DFT results

| Compound | Space group | System | Functional | Remark | Result | expt. |
|---|---|---|---|---|---|---|
| orthorhombic AgMgAuO4 | Imma | temperature: 300 | Boltzmann equation in r2SCAN | - | average lattice thermal conductivity at 300 K from the Boltzmann transport equation with r2SCAN 16.86 W/m·K | - |
| Bi2CdS3Cl2 | C2/m | - | r²SCAN | - | energy relative to competing phases 56 meV atom⁻¹ | - |
| Sr3Rh2Ge2 | I4/mmm | - | r²SCAN | - | net magnetic moment μ 0.10 μ_B/atom | - |
| Ca2NiCd | Cmcm | - | r²SCAN | - | α_sol (flat surface) 38 %; −ε′/ε″ (633 nm) 0.42; reflectance (633 nm) 56 %; visible light transmission (VLT) at 10 nm film thickness 36 %; absolute reflectance anisotropy between polarizations at 633 nm 16 points; ratio of the second-largest to the largest principal plasma energy 0.98 | - |
| SiCl2 | P21/m | - | r2SCAN+rVV10 | - | calculated E_g 2.10 eV | - |
| cubic Zr3GeO8 | P-43m | temperature: 300 | Boltzmann equation in r2SCAN | - | mean phonon thermal conductivity at 300 K calculated with the r2SCAN functional 7.7 W/m·K | - |
| Rb2Se3 | Cmc21 | - | HSE06 | - | calculated E_g 1.59 eV | - |
| tetragonal VCo | P4/mmm | spin-restricted | r²SCAN | - | calculated E_g 0.00 eV | - |
| tetragonal Ti2W3Ni | P4/mmm | - | phonons alone in PBEsol, at 300 K | - | 300 K mean free path of conduction electrons 6.5 nm | - |
| α-GeSe | Pnma | - | r2SCAN+rVV10 | without LO-TO splitting | maximum zone-center phonon frequency (no LO-TO splitting) 232 1/cm | GeSe (gamma, hexagonal layered, P63mc): highest zone-centre phonon 269 cm⁻¹ (Raman spectroscopy) |
| monoclinic Ba2YTiO5(OH) | Cm | - | r²SCAN | - | formation energy -3.10 eV/atom | - |
| orthorhombic LiGe2As3 | Imm2 | temperature: 300, grain: 50 | Boltzmann equation in PET-MAD, on a structure that the potential relaxed and DFT didn't | - | coherence (tunnelling) conductivity normalised to total κ_L at 300 K (BTE, MLIP force constants) 0.0 %; relative weight of the four-phonon channel in the scattering of phonons that carry heat, from MLIP-based Boltzmann transport at 300 K 12 %; phonon mean-free-path at a normalised accumulated thermal conductivity of 0.5 at 300 K (Peierls–Boltzmann equation, ML interatomic potential) 113.4 nm; average lattice thermal conductivity at 300 K for a grain size of 50 nm (BTE, machine-learning potential) 5.22 W/m·K | - |
| cubic LiLu2Ir | Fm-3m | - | PBEsol | - | density 12.08 g cm⁻³; density of states at the Fermi level 0.44 per eV per atom | - |
| hexagonal ScMg6In3B8 | P-6m2 | - | anisotropic Eliashberg theory in r2SCAN | - | T_c (anisotropic Eliashberg, r2SCAN) 29.1 K | - |
| orthorhombic PbLa2S4 | Pnma | - | r2SCAN+rVV10 | without LO-TO splitting | maximum zone-center phonon frequency (no LO-TO splitting) 313 1/cm | - |
| BiTeI | P3m1 | - | rev-vdW-DF2 | - | density 6.70 g cm⁻³ | density 6.91 g/cm³ |